compound & symmetry & case & functional & remark & result & experiment \\
\hline
hexagonal FeSi & P6/mmm & - & LDA & - & electronic DOS in a window of about ±0.2 eV centered on the Fermi energy 0.750 states/eV per atom; spin polarization near E_F -62.61 %; max. atomic spin moment m_s 1.071 μB & - \\
monoclinic ordered LaCoSi₀.₅Ge₀.₅P & P2₁/m & spin-restricted & HISS & - & calculated bandgap 0.00 eV & - \\
monoclinic CrTi₃P₄ & P2/m & - & PET-OMat-S (machine-learned potential) & not the ground state & softest optical mode frequency at q = 0 (negative if unstable) 61.89 cm-1 & - \\
TiP-type HfAs & - & (0001)-plane biaxial strain: +3% & LDA & - & electronic DOS in a window of about ±0.2 eV centered on the Fermi energy 0.311 states/eV per atom; strain energy per atom 18.64 meV/atom; mean in-plane stress σ_∥ (positive = tensile) 5.309 GPa & - \\
monoclinic Cu₂CdSiSe₂Te₂ & C2 & - & MS-PBEl & - & harmonic mean of the directional hole effective masses 0.199 m_e & - \\
rhombohedral WN₂ & R3̄m & - & HSE03 & - & elastic modulus C13 300.2 GPa; elastic modulus C33 499.5 GPa; elastic modulus C44 177.9 GPa; Poisson's ratio (Hill) 0.409; polycrystalline longitudinal elastic wave velocity v_l 6.056 km/s; polycrystalline transverse sound velocity 2.373 km/s & - \\
monoclinic MnBPb & P2₁/m & moments aligned ↑↑↓↓ & HSE12s & - & calculated bandgap 0.00 eV & - \\
Ti2Co8Zn3InGa2 & I4/mmm & - & GGA-PBEsol & - & calculated bandgap 0.00 eV & - \\
trigonal Cd₂Mg₄S₅Se & P3m1 & strained +1.5% in shear between [112̄0] and [0001] & PBE0 & - & calculated smallest direct gap 2.975 eV & - \\
orthorhombic Ag₂GeS₃ & Cmc2₁ & -3.6% uniaxial deformation along [010] & r²SCAN & - & calculated smallest direct gap 1.054 eV & unstrained Ag2GeS3 (Cmc21): smallest direct gap = 2.13 eV (powder, UV-vis diffuse reflectance) \\
cubic La₃RuSn & Pm3̄m & - & LDA+SOC & - & electronic DOS in a window of about ±0.2 eV centered on the Fermi energy 0.612 states/eV per atom & - \\
tetragonal CsNa₂BiSe₄ & I4̄2m & - & PET-OMat-S (machine-learned potential) & without LO-TO splitting & highest-frequency Γ mode without LO–TO splitting 197 cm-1 & - \\